Crystal & Symmetry & System & Theory & Remark & Volume [Å³ per atom] & experimental value \\
\hline
AlCo$_{8}$ & I4/mmm, No. 139 & NSP calculation & r2SCAN meta-GGA & - & 10.4 & - \\
KNbSe3 & Pm-3m & - & r2SCAN meta-GGA & - & 26.5 & - \\
wurtz-stannite ZnCu$_{2}$GeSe$_{4}$ & - & +0.8% (100) biaxial strain & vdW-DF2 & - & 25.3 & unstrained ZnCu2GeSe4 (I-42m): volume 21.73 Å³/atom (diffraction) \\
CH7N7O4 & Pc & -3% biaxial strain in the (001) plane & r²SCAN+D4 & - & 8.8 & unstrained CH7N7O4 (Pc): volume 9.59 Å³/atom (293 K, diffraction) \\
Al & Im-3m & at 2.5 GPa & MEAM (force field) & - & 16.3 & Al (Fm-3m) at ambient pressure: volume 16.60 Å³/atom (diffraction) \\
RuTiSi & Pnma, No. 62 & -3% (001) biaxial strain & r2SCAN meta-GGA & - & 14.1 & unstrained RuTiSi (Ima2): volume 14.16 Å³/atom (diffraction) \\
TiAg$_{2}$Te$_{3}$ & Cmc2$_{1}$, No. 36 & - & SevenNet-0 (machine-learned potential) & - & 32.6 & - \\
Mo$_{2}$PrSi$_{2}$C & P4/mmm, No. 123 & -0.75% (001) biaxial strain & MACE-MPA-0 (machine-learned potential) & - & 16.3 & unstrained Mo2PrSi2C (P4/mmm): volume 16.01 Å³/atom (295 K, diffraction) \\
HfBe$_{2}$ & P6/mmm, No. 191 & +0.75% [11$\bar{2}$0] uniaxial strain & DFT (PBEsol) & - & 12.9 & - \\
CuMgP & P4/nmm, No. 129 & - & DFT (PBEsol) & - & 14.8 & - \\
Si$_{2}$GeC$_{3}$ & Cm, No. 8 & -1.6% (100) biaxial strain & DFT (PBEsol) & - & 10.6 & - \\
BiCa$_{5}$PO$_{2}$ & Cm, No. 8 & - & mBEEF & - & 23.7 & - \\
MnCu$_{2}$F$_{6}$ & C2/m, No. 12 & - & PET-OMat-S (machine-learned potential) & - & 12.3 & - \\
RuCaSrH$_{6}$ & F$\bar{4}$3m, No. 216 & - & MACE-MPA-0 (machine-learned potential) & - & 11.6 & - \\
Fe$_{2}$BiLaO$_{6}$ & Pmn2$_{1}$, No. 31 & - & DFT (PBEsol) & doubtful & 11.2 & - \\
GaAuSe$_{2}$ & P$\bar{4}$m2, No. 115 & - & DFT (PBEsol) & - & 24.3 & - \\
IrMg$_{3}$O$_{6}$ & R$\bar{3}$, No. 148 & +2% (0001) biaxial strain & r2SCAN meta-GGA & - & 11.0 & - \\
NiPd$_{2}$Mn$_{3}$ & Imma, No. 74 & - & r2SCAN meta-GGA & - & 14.2 & - \\
HfZr$_{2}$S$_{2}$Se$_{4}$ & P3m1, No. 156 & -1.5% (0001) biaxial strain & r²SCAN+rVV10 & - & 24.0 & - \\
LiMgP & P4/nmm, No. 129 & - & BEEF-vdW & - & 15.9 & - \\
ZnBeSeTe & P222$_{1}$, No. 17 & - & r²SCAN+D3(BJ) & - & 22.2 & - \\
AsSb$_{5}$ & Cm, No. 8 & -1.6% (001) biaxial strain & r²SCAN+D3(BJ) & - & 31.2 & - \\
Bi$_{5}$SbS$_{4}$Te$_{5}$ & P3m1, No. 156 & -1% (0001) biaxial strain & PET-OMat-S+D3(BJ) (machine-learned potential) & - & 29.4 & - \\
C$_{2}$H$_{6}$Zn & P2$_{1}$/c, No. 14 & under an applied pressure of 8 GPa & DFT-LDA & - & 6.5 & - \\
Zn$_{2}$AuEu$_{2}$Sb$_{3}$ & P6$_{3}$/mmc, No. 194 & under an applied pressure of 0.5 GPa & DFT (PBEsol) & - & 25.1 & - \\
PbCu2GeO4 & I222 & - & HSE06 hybrid DFT & - & 13.2 & - \\
TaSi & Cmmm, No. 65 & - & PET-OMat-S (machine-learned potential) & - & 15.9 & - \\
Ba2BiTaO6 & C2/m & +1% uniaxial strain along [100] & DFT (PBEsol) & - & 15.6 & - \\
AlCuS2 & R-3m & - & HSE06 hybrid DFT & - & 18.6 & AlCuS2 (I-42d): volume 18.38 Å³/atom (diffraction) \\
WMoNb$_{2}$Ta$_{8}$ & I4/mmm, No. 139 & - & DFT (PBEsol) & - & 17.2 & - \\
LaSiTe3 & P-31m & - & HSE06+D3 & - & 37.2 & - \\
CrRu2Rh6 & C2/m & +2.4% biaxial strain in the (001) plane & r²SCAN+rVV10 & - & 13.8 & - \\